First-principles data

compound & symmetry & system & method & remark & cell volume per atom [Å³ per atom] & lab value \\
\hline
ordered CdS0.5Se0.5 & R-3m & - & DFT (PBEsol) & - & 20.9 & - \\
ordered NiSi0.25Ge0.75 & Pm & -1.6% isotropic strain within the (100) plane & DFT (r2SCAN) & - & 12.7 & - \\
PtCoFe & Imm2 & -1% [010] uniaxial strain & CHGNet 0.3.0 (machine-learned potential) & doubtful: it relaxed to a cell whose proportions differ from the given one's by over 8% & 12.9 & - \\
Ni8Co12B6Sb3 & Fm-3m & - & DFT (PBE) & - & 10.4 & - \\
wurtzite AlAs & P63mc & - & DFT (LDA) & - & 22.5 & AlAs (F-43m): volume = 22.67 Å³/atom (diffraction) \\
Ag2NaPS4 & P-42c & - & PBE+D4 & - & 22.2 & - \\
ilmenite-type TiMgO3 & - & under 9 GPa & PET-OMAD-S+D3(BJ) (machine-learned potential) & - & 9.5 & TiMgO3 (R-3) at ambient pressure: volume = 10.25 Å³/atom (diffraction) \\
NiPdSi & P63/mmc & - & revPBE & - & 13.0 & - \\
PdAg2Br4 & P4/mmm & - & PET-OMat-S (machine-learned potential) & - & 27.2 & - \\
Sn3S2Se4 & P-3m1 & - & PBE+D3(BJ) & - & 24.5 & - \\
LiAsF6 & R-3 & -0.8% biaxial strain in the (0001) plane & PET-MAD-S 1.6 (machine-learned potential) & - & 11.4 & - \\
Al3In2P2As3 & Imm2 & - & DFT (PBEsol) & - & 23.8 & - \\
Pd2KO3 & R-3m & - & DFT (PBEsol) & - & 16.4 & volume = 16.66 Å³/atom (293 K, diffraction) \\
ordered Sn0.25Si0.75 & R3m & - & DFT (PBEsol) & - & 23.3 & - \\
Li2TaNbO6 & C2 & - & DFT (PBEsol) & - & 11.9 & - \\
Mo3ZrN4 & P-3m1 & - & DFT (r2SCAN) & - & 10.5 & - \\
InB2P3 & R3 & +1% biaxial strain in the (11-20) plane & DFT (PBE) & - & 16.4 & - \\
Cd5S2SeTe2 & R3m & -2% isotropic strain within the (0001) plane & Stillinger-Weber (force field) & - & 28.0 & - \\
AlZr & P4/mmm & - & DFT (PBE) & - & 19.3 & - \\
InBPAs & Pmm2 & - & DFT (PBE) & - & 19.4 & - \\
Bi3Ca6Br2Cl & P31m & - & DFT (PBEsol) & - & 35.5 & - \\
Ti2CaBaO6 & P4/mmm & - & CHGNet 0.3.0+D3(BJ) (machine-learned potential) & - & 12.2 & - \\
zinc blende MgSe & F-43m & - & r2SCAN+D4 & - & 25.9 & - \\
WIrAl3 & I4mm & - & PET-OMat-S (machine-learned potential) & - & 14.7 & - \\
Bi2Se3 & Pnma & -4.5% isotropic strain within the (010) plane & PET-OMat-S+D3(BJ) (machine-learned potential) & - & 26.0 & unstrained Bi2Se3 (Pnma): volume = 28.11 Å³/atom (diffraction) \\
omega-phase Ti & - & +2% isotropic strain within the (10-10) plane & GFN1-xTB (tight binding) & - & 18.6 & unstrained Ti (P63/mmc): volume = 17.64 Å³/atom (diffraction) \\
Si3CSn2 & P3m1 & - & SCAN & - & 20.9 & - \\
WTiO5 & Amm2 & +1.2% isotropic strain within the (001) plane & PET-OMat-S (machine-learned potential) & - & 13.7 & - \\
Mn2IrFe & Fm-3m & +1% [001] uniaxial strain & DFT (LDA) & - & 11.8 & - \\
CdPt & R-3m & - & DFT (PBEsol) & - & 16.7 & - \\
B2 TiPd & Pm-3m & - & PET-OMat-S (machine-learned potential) & - & 16.0 & volume = 16.08 Å³/atom (diffraction) \\
LiNbO3-type ZnSnO3 & R3c & +2% uniaxial strain along [11-20] & DFT (PBEsol) & - & 11.4 & - \\